{"compound": "tetragonal SrTiO3", "space_group": "I4/mcm", "method": "HISS", "computed largest spacing between adjacent energy levels near the Fermi level [eV]": 4.101, "computed E_gap (HOMO-LUMO) [eV]": 4.101, "expt.": "band gap 3.22 eV (perovskite, single crystal, 8 K, photoluminescence)"}
{"compound": "Nb2W2S5Se3", "space_group": "P1", "system": "Br substituting for Se (site 1 of 3), 1 in 6", "method": "r2SCAN-L", "DOS within ~0.4 eV of EF [states/eV per atom]": 0.416}
{"compound": "NiCu2In", "space_group": "P4/mmm", "system": "Sn substituting for In, 1 in 8", "method": "optB88-vdW", "remark": "doubtful: it includes the strain energy of another functional's geometry", "substitution energy [eV]": 0.00}
{"compound": "TiAuIn₂", "space_group": "P4/mmm, tetragonal", "method": "r2SCAN", "a-axis lattice constant [Å]": 4.326, "unit-cell parameter c [Å]": 4.099, "density [g/cm3]": 10.27, "average nearest-neighbour interatomic distance [Å]": 2.980, "mean separation ⟨d⟩ between titanium and its 12 closest neighbors [Å]": 3.006}